Simulation summary

formula	space group	system	theory	result	observed
K3S4Sb	#217	-	HSEsol	magnetic moment per atom 0.00 μB per atom	-
CK2Mn3O11V2	#176	-	r2SCAN+U	volume per atom 13.8 Å^3/atom	volume 13.81 Å³/atom (293 K, diffraction)
N2O2PTa	#109	compare: mixture	PBEsol against the same mixture	PBEsol decomposition energy ΔE_decomp (compound minus competing-phase mixture) 26 meV atom⁻¹	-
Ag4F5Na	#87	-	DFT-HSE06	calculated band gap 1.81 eV	-
B2Ni2Pa	#139	-	DFT-r2SCAN	D_calc 10.54 g/cc; formation energy ΔEcp relative to the most competing phases 103 meV atom⁻¹; E_coh 6.06 eV atom⁻¹; DOS at the Fermi level 0.66 per eV per atom	-
YGaGeO5	Pbam	no spin	DFT-r2SCAN	ΔHf -2.62 eV atom⁻¹	-
F6RbSb	#132	-	DFT-r2SCAN	ΔHf -2.77 eV atom⁻¹	-
Ag2O2Pd	#71	-	r2SCAN+rVV10	shear modulus 21 GPa; Young's modulus (Y) 61 GPa	-